{"formula": "vacancy-ordered double perovskite Cs2TeBr6", "xc": "GLLB-SC", "calculated minimum direct band gap [eV]": 3.397}
{"formula": "magnesite (MgCO3)", "case": "under 5 GPa", "xc": "DFT (PBEsol)", "volume per atom [A^3/atom]": 9, "experimental value": "MgCO3 (R-3c) at ambient pressure: volume = 9.31 Å³/atom (diffraction)"}